Simulation summary

crystal  symmetry  system  theory  remark  result  measured
monoclinic Pd₂Ni₂GeSi₃  Pm  (010) plane strained biaxially by -2.4%  DFT (r2SCAN)  -  density of states within about 0.2 eV of the Fermi level 0.250 states/eV per atom  -
AuCu2  I4/mmm  -0.5% uniaxial strain along [110]  WC  -  density of states within about 0.2 eV of the Fermi level 0.303 states/eV per atom; mean Fermi velocity 10.29 10⁵ m/s  -
rhombohedral Pd-Au compound PdAu  R3̄m  (0001) plane strained biaxially by +1%  DFT-PBE  -  density of states within about 0.2 eV of the Fermi level 0.643 states/eV per atom; mean Fermi velocity 5.064 10⁵ m/s  -
rhombohedral Hf₄TiCN₄  R3m  -  DFT-PBE  -  density of states within about 0.2 eV of the Fermi level 0.308 states/eV per atom  -
tetragonal La₂Co₃AuSi₄ (lanthanum cobalt gold silicide)  P4̄m2  -  DFT-PBE  -  density of states within about 0.2 eV of the Fermi level 0.650 states/eV per atom; spin polarisation near the Fermi level 14.00 %; largest spin moment on one atom 1.116 μB  -
FeCo6Pt  P4/mmm  +1.5% biaxial strain in the (110) plane, other dimensions held  DFT-PBEsol  -  density of states within about 0.2 eV of the Fermi level 1.159 states/eV per atom; spin polarisation near the Fermi level -68.16 %; largest spin moment on one atom 2.589 μB; energy relative to the unstrained cell 8.099 meV/atom; mean in-plane stress, positive in tension 7.755 GPa  -
rhombohedral Zr₅CN₄  R3̄m  -  DFT (LDA)  -  density of states within about 0.2 eV of the Fermi level 0.322 states/eV per atom  -
trigonal TaSnS₃Se  P3m1  -  r2SCAN+rVV10  -  density of states within about 0.2 eV of the Fermi level 0.334 states/eV per atom  -
LaTaTe  P4/nmm  at 4 GPa  DFT-PBE  -  density of states within about 0.2 eV of the Fermi level 1.510 states/eV per atom  -
Sn2Si3Ge5  R3m  -4.5% uniaxial strain along [1-100]  rev-vdW-DF2  -  density of states within about 0.2 eV of the Fermi level 0.096 states/eV per atom  -
Ga4Te  P-421c  -  DFT-PBE  -  density of states within about 0.2 eV of the Fermi level 0.440 states/eV per atom  -
orthorhombic Pt₄Ni₂Ge₂Si  Amm2  (001) plane strained biaxially by -1%  rSCAN  -  density of states within about 0.2 eV of the Fermi level 0.217 states/eV per atom  -
orthorhombic Sc-Fe-Rh compound ScFeRh  Imma  (001) plane strained biaxially by +1.5%  DFT-PBE  -  density of states within about 0.2 eV of the Fermi level 0.830 states/eV per atom; spin polarisation near the Fermi level 0.77 %; largest spin moment on one atom 2.264 μB; energy relative to the unstrained cell 3.683 meV/atom; mean in-plane stress, positive in tension 2.616 GPa  -
rock-salt tantalum carbide  Fm3̄m  -2.4% biaxial strain parallel to (001), zero out-of-plane strain  DFT-PBE  -  density of states within about 0.2 eV of the Fermi level 0.306 states/eV per atom; mean Fermi velocity 9.778 10⁵ m/s; energy relative to the unstrained cell 36.28 meV/atom; mean in-plane stress, positive in tension -23.27 GPa  -
cubic Mn₃AlSi (manganese aluminum silicide)  Pm3̄m  at 10 GPa  DFT (LDA)  -  density of states within about 0.2 eV of the Fermi level 1.380 states/eV per atom; spin polarisation near the Fermi level -44.67 %; largest spin moment on one atom 1.185 μB  -
L21 FeCo₂Si  -  -  WC  doubtful  density of states within about 0.2 eV of the Fermi level 0.651 states/eV per atom; spin polarisation near the Fermi level -46.26 %  -
orthorhombic HfNiGe₂Si₂  F222  -  DFT-PBE  -  density of states within about 0.2 eV of the Fermi level 0.568 states/eV per atom  -
CoPdNi2Ge4  Pm  +0.75% uniaxial strain along [100]  DFT-PBE  -  density of states within about 0.2 eV of the Fermi level 0.315 states/eV per atom  -
trigonal Cd-Mg-Bi compound CdMg₂Bi₂  P3̄m1  -  DFT-PBEsol  -  density of states within about 0.2 eV of the Fermi level 0.299 states/eV per atom  -
SrFeO2  P4/mmm  on the lattice of CaFeO2  DFT-PBEsol  -  density of states within about 0.2 eV of the Fermi level 0.433 states/eV per atom; mean Fermi velocity 3.586 10⁵ m/s; spin polarisation near the Fermi level -65.36 %; largest spin moment on one atom 2.869 μB  SrFeO2 (P4/mmm): ordered moment 3.6 μB (for Fe, at 10 K, by neutron diffraction, on a powder)
hexagonal tin ditelluride (SnTe₂)  P6₃mc  -  r2SCAN+rVV10  doubtful  density of states within about 0.2 eV of the Fermi level 0.331 states/eV per atom  -
trigonal TaSbI  P3m1  -  PBE+D3(BJ)  -  density of states within about 0.2 eV of the Fermi level 0.717 states/eV per atom; mean Fermi velocity 4.185 10⁵ m/s  -
HfMoN2  P-6m2  -  DFT (LDA)  -  density of states within about 0.2 eV of the Fermi level 0.605 states/eV per atom  -
tetragonal NaLaVO₄ (sodium lanthanum vanadium oxide)  I4mm  -  DFT (r2SCAN)  -  density of states within about 0.2 eV of the Fermi level 0.502 states/eV per atom; spin polarisation near the Fermi level 99.30 %; largest spin moment on one atom 0.986 μB  -
orthorhombic Ti-Mo compound TiMo  Cmmm  -  rSCAN  -  density of states within about 0.2 eV of the Fermi level 1.107 states/eV per atom; mean Fermi velocity 4.663 10⁵ m/s  -
rhombohedral ScBi₂TiO₆ (scandium bismuth titanium oxide)  R3  -  DFT-PBE  -  density of states within about 0.2 eV of the Fermi level 0.237 states/eV per atom  -
tetragonal Li₂PbNAs  P4/mmm  -  PBE+D3(BJ)  -  density of states within about 0.2 eV of the Fermi level 0.514 states/eV per atom  -
MoSi2-type AlAu2  I4/mmm  -  DFT-PBE  -  density of states within about 0.2 eV of the Fermi level 0.239 states/eV per atom; mean Fermi velocity 11.64 10⁵ m/s  -
orthorhombic TiWO₅ (titanium tungsten oxide)  Amm2  -  DFT-PBE  -  density of states within about 0.2 eV of the Fermi level 0.077 states/eV per atom  -
ThZn2  P6/mmm  on the lattice of ThNi2  DFT-PBEsol  -  density of states within about 0.2 eV of the Fermi level 0.955 states/eV per atom  -
hexagonal Ba-Au compound BaAu₅  P6/mmm  -  DFT-PBEsol  -  density of states within about 0.2 eV of the Fermi level 0.463 states/eV per atom  -
marcasite-type nickel diarsenide  -  +1.6% biaxial strain parallel to (001), zero out-of-plane strain  DFT-PBEsol  -  density of states within about 0.2 eV of the Fermi level 0.417 states/eV per atom; energy relative to the unstrained cell 7.177 meV/atom; mean in-plane stress, positive in tension 4.428 GPa  -